Calculated properties

According to DFT-PBEsol, PbSnHf<sub>2</sub>O<sub>6</sub> [P4/mmm] has a volume per atom of 13.9 Å³ per atom.
According to DFT-r2SCAN, WMo3 [P2/m] (+1.2% uniaxial strain along [001]) (remark: doubtful) has an E<sub>strained</sub> − E<sub>unstrained</sub> of 2.565 meV atom⁻¹.
According to GFN1-xTB (tight binding), AlB<sub>5</sub>N<sub>6</sub> [R32] has a volume per atom of 10.2 Å³ per atom.
At the DFT-PBE level, Li<sub>6</sub>Ni<sub>2</sub>Tl<sub>3</sub> [R-3m] shows a formation energy per atom of -0.12 eV per atom.
At the DFT-r2SCAN level, wurtzite SiC (under uniaxial strain of -1.5% in the [0001] direction, other dimensions fixed) shows an average nearest-neighbor distance ⟨d<sub>NN</sub>⟩ of 1.876 Å, a shortest bond length from Si to its first coordination sphere of 1.876 Å and a longest Si–neighbour distance in the first coordination sphere of 1.877 Å.
According to PET-OMat-S (machine-learned potential), La<sub>3</sub>Sn [Pm-3m] has a volume per atom of 32.0 Å³ per atom. In the lab, it shows a volume of 33.65 Å³/atom (diffraction).
At the TPSS level, Sn<sub>2</sub>GeC<sub>7</sub> [Imm2] shows a density of states within about 0.2 eV of the Fermi energy of 0.132 states/eV per atom.
According to WC, a sheet of Sc2BiSbSe4Te2 (-2% biaxial strain in its plane) has an electron band mass of 0.87 m₀.
According to MS2, a two-dimensional (2D) nanosheet of TaS<sub>2</sub> (biaxially strained in plane by +1%) has a WF of 6.08 eV.
According to MACE-MPA-0 (machine-learned potential), Ru<sub>6</sub>AgNi [P-6m2] has a compression modulus of 269 GPa.
According to DFT-PBEsol, Dion–Jacobson layered perovskite CsLaNb<sub>2</sub>O<sub>7</sub> (under uniaxial strain of +2.25% in the [001] direction, other dimensions fixed) has an average nearest-neighbor distance ⟨d<sub>NN</sub>⟩ of 2.108 Å, a shortest bond length from La to its first coordination sphere of 2.675 Å and a longest La–neighbour distance in the first coordination sphere of 2.743 Å.
At the MACE-MPA-0 (machine-learned potential) level, InSe [Fm-3m] (in the unit cell of InTe) shows a Hill shear modulus of 5.94 GPa, a Hill-averaged Young's modulus of 16.51 GPa, an elastic constant C<sub>11</sub> of 26.66 GPa, an elastic constant C<sub>12</sub> of 24.15 GPa and an elastic constant C<sub>44</sub> of 14.34 GPa.